DFT results

Compound, Space group, Case, Method, Remark, Result, lab value
KCrS2, R3m, "Zn substituting for Cr, 1 in 7", HSE, -, theoretical largest energy gap near the Fermi level 2.383 eV; theoretical gap between the highest occupied and lowest unoccupied levels 0.000 eV; total spin moment per cell 17 μ_B; maximum atom-resolved spin moment 3.101 μ_B, -
ordered GaP₀.₇₅As₀.₂₅, P222₁, "Te atom occupying an As lattice site, substitution level 1/4", HSE, -, theoretical largest energy gap near the Fermi level 1.733 eV; theoretical gap between the highest occupied and lowest unoccupied levels 0.000 eV, "GaP0.75As0.25 (alloy, F-43m): band gap 2.12 eV (300 K, indirect, single-crystal epitaxial film, optical measurement)"
CdSbP, C2, "Te atom occupying a Sb lattice site, substitution level 1/8", HSE, -, theoretical largest energy gap near the Fermi level 0.629 eV; theoretical gap between the highest occupied and lowest unoccupied levels 0.000 eV, -
rock-salt AgBr, -, "neutral Ag vacancy, supercell of 32 atoms", r²SCAN, -, theoretical largest energy gap near the Fermi level 1.382 eV; theoretical gap between the highest occupied and lowest unoccupied levels 0.000 eV, "undoped AgBr (Fm-3m): band gap 2.5 eV (powder, UV-vis diffuse reflectance)"
AgSe2NbO7, Cmcm, -, SOGGA, -, theoretical largest energy gap near the Fermi level 1.564 eV; theoretical gap between the highest occupied and lowest unoccupied levels 1.564 eV, "band gap 3.12 eV (powder, 295 K, diffuse reflectance)"
Pb3Hf2TiO9, P3m1, "neutral Ti-on-Pb antisite (site 1 of 3), 30-atom cell", HSE, "doubtful: the run may have ended in a false, metastable or unconverged electronic or spin state", theoretical largest energy gap near the Fermi level 2.202 eV; theoretical gap between the highest occupied and lowest unoccupied levels 1.742 eV, -
GeSi₁₁, R3, -, HSE12, -, theoretical largest energy gap near the Fermi level 1.155 eV; theoretical gap between the highest occupied and lowest unoccupied levels 1.155 eV, -
Bi₂Al₄O₉, Pbam, "Ge atom occupying a Bi lattice site, substitution level 1/4", HSE, -, theoretical largest energy gap near the Fermi level 1.975 eV; theoretical gap between the highest occupied and lowest unoccupied levels 1.975 eV; total spin moment per cell 1 μ_B; maximum atom-resolved spin moment 0.178 μ_B, -
InGa₂AlP₄, Pmm2, -, LAK, -, theoretical largest energy gap near the Fermi level 2.223 eV; theoretical gap between the highest occupied and lowest unoccupied levels 2.223 eV, -
MgScCrS₄, Imma, "Hf atom occupying a Sc lattice site, substitution level 1/4", HISS, "doubtful: the moment doesn't fit the electron count, so bands are partly filled on this k-mesh", theoretical largest energy gap near the Fermi level 2.579 eV; theoretical gap between the highest occupied and lowest unoccupied levels 0.000 eV; total spin moment per cell 12.5 μ_B; maximum atom-resolved spin moment 3.169 μ_B, -
Ga5AlN5As, P3, "neutral N vacancy (site 3 of 3), 36-atom cell", HSE, -, theoretical largest energy gap near the Fermi level 1.471 eV; theoretical gap between the highest occupied and lowest unoccupied levels 0.447 eV; total spin moment per cell 1 μ_B; maximum atom-resolved spin moment 0.132 μ_B, -
ordered GaSe₀.₇₅S₀.₂₅, P6̄m2, "neutral Se vacancy (site 3 of 3), supercell of 48 atoms", GW (G0W0@r2SCAN), -, theoretical largest energy gap near the Fermi level 1.329 eV; theoretical gap between the highest occupied and lowest unoccupied levels 1.329 eV, -
CsMo3S3, P63/m, "Ti substituting for Mo, 1 in 12", HSE, "doubtful: the moment doesn't fit the electron count, so bands are partly filled on this k-mesh", theoretical largest energy gap near the Fermi level 0.234 eV; theoretical gap between the highest occupied and lowest unoccupied levels 0.000 eV; total spin moment per cell 1 μ_B; maximum atom-resolved spin moment 0.301 μ_B, -
SiSe₂, P2₁/c, "Nb atom occupying a Si lattice site (site 2 of 2), substitution level 1/8", r2SCAN+D3(BJ), -, theoretical largest energy gap near the Fermi level 0.696 eV; theoretical gap between the highest occupied and lowest unoccupied levels 0.696 eV, undoped SiSe2 (phase not stated): band gap 2.4 eV
CsLaTe₂, R3̄m, "Bi atom occupying a Te lattice site, substitution level 1/14", DD-r2SCANH, doubtful, theoretical largest energy gap near the Fermi level 1.218 eV; theoretical gap between the highest occupied and lowest unoccupied levels 1.218 eV, -
Ag₃VSe₄, P4̄3m, -, OFR2, -, theoretical largest energy gap near the Fermi level 0.683 eV; theoretical gap between the highest occupied and lowest unoccupied levels 0.683 eV, -